DFT results

compound; symmetry; system; expt.; method; remark; result
tetragonal LiAlSiO4; I-4, tetragonal; -; LiAlSiO4 (Pna21): volume = 11.54 Å³/atom (diffraction); r2SCAN; -; V/N 11.5 Å³ per atom
cubic SrPbAlNbO6; F-43m, cubic; -; -; OFR2; -; V/N 11.9 Å³ per atom
hexagonal KVCl3; P63/mmc, hexagonal; -; -; WC; not the ground state; maximum local spin moment 2.415 Bohr magnetons
monoclinic Ba4PI5; C2/m, monoclinic; -; -; PBEsol; -; V/N 46.0 Å³ per atom
CdHgSe2; P4/mmm; -; -; SCAN; doubtful: it includes the strain energy of another functional's geometry; enthalpy of formation -0.33 eV atom⁻¹
orthorhombic Cs4Br2IClF4; Amm2, orthorhombic; -; -; PBEsol; -; V/N 30.5 Å³ per atom
monoclinic InAlTe3; C2/m, monoclinic; -; -; HSE06+D3(BJ); -; calculated band gap 0.48 eV
rhombohedral Rb2InBiCl6; R3, rhombohedral; -; -; PBEsol; -; static k value 15.6
cubic LiAg2AlF6; Fm-3m, cubic; -; -; PET-MAD-S 1.6 (machine-learned potential); -; bulk modulus B 79 GPa
rhombohedral Hg2Zn2S3Se; R3m, rhombohedral; -; -; PET-OMAD-S (machine-learned potential); -; enthalpy of formation -0.45 eV atom⁻¹
tetragonal Ag2InBS4; I-4, tetragonal; +2% biaxial strain in the (001) plane; -; r²SCAN+D3(BJ); without LO-TO splitting; maximum zone-center phonon frequency (no LO-TO splitting) 604 1/cm
orthorhombic ordered Ba0.75Ca0.25Se; Cmmm, orthorhombic; -; -; AM05; -; calculated Eg (direct) 1.955 eV
GaAl3N3As; P3m1; -2.4% biaxial strain in the (0001) plane; -; PET-OMAD-S (machine-learned potential); -; "E_strain 6.732 meV/atom; average in-plane normal stress (+ tensile, − compressive) -2.830 GPa"
Lu3GaC2F4; Cm; -; -; LC-ωPBE; -; calculated Eg (direct) 7.533 eV
monoclinic ordered GaP0.5As0.5; P21/m, monoclinic; -; -; PBEsol; -; bulk modulus B 71 GPa
rhombohedral InGa5ScP7; R3m, rhombohedral; -; -; GW (G0W0 from r²SCAN); -; calculated Eg (direct) 2.168 eV
cadmium germanium diphosphide chalcopyrite; -; -0.5% uniaxial strain along [001]; unstrained CdGeP2 (I-42d): volume = 22.15 Å³/atom (diffraction); r2SCAN; -; V/N 22.4 Å³ per atom
orthorhombic Zr2TaIr; Cmmm, orthorhombic; -; -; r2SCAN; -; "D(E) averaged from about 0.4 eV below to about 0.4 eV above EF 0.844 states/eV per atom; maximum phonon frequency at Γ (simulation cell) 214.1 1/cm"
orthorhombic Ti2BiAs3; Fmm2, orthorhombic; -; -; LDA; -; V/N 17.9 Å³ per atom
Cd3ZnSe4; R3m; at 3 GPa; -; PET-OMat-S+D3(BJ) (machine-learned potential); -; V/N 25.8 Å³ per atom
cubic VIrPb; F-43m, cubic; -; -; r2SCAN; -; orientationally averaged effective hole mass (harmonic average) 0.867 mₑ
orthorhombic BaMgTe2; Cmcm, orthorhombic; -; -; r2SCAN; -; effective mass of electrons 0.41 mₑ
CaAlGaPo4; I222; -; -; HISS; -; "calculated Eg (direct) 1.339 eV; orientationally averaged effective hole mass (harmonic average) 0.186 mₑ; isotropic shear modulus μ (Hill approximation) 11.60 GPa; Hill-averaged Young's modulus 30.43 GPa; isotropic Poisson ratio (VRH) 0.311; longitudinal wave velocity of the polycrystalline aggregate 2.503 km s⁻¹"
orthorhombic NiCuAl; Amm2, orthorhombic; -; -; PBEsol; -; enthalpy of formation -0.21 eV atom⁻¹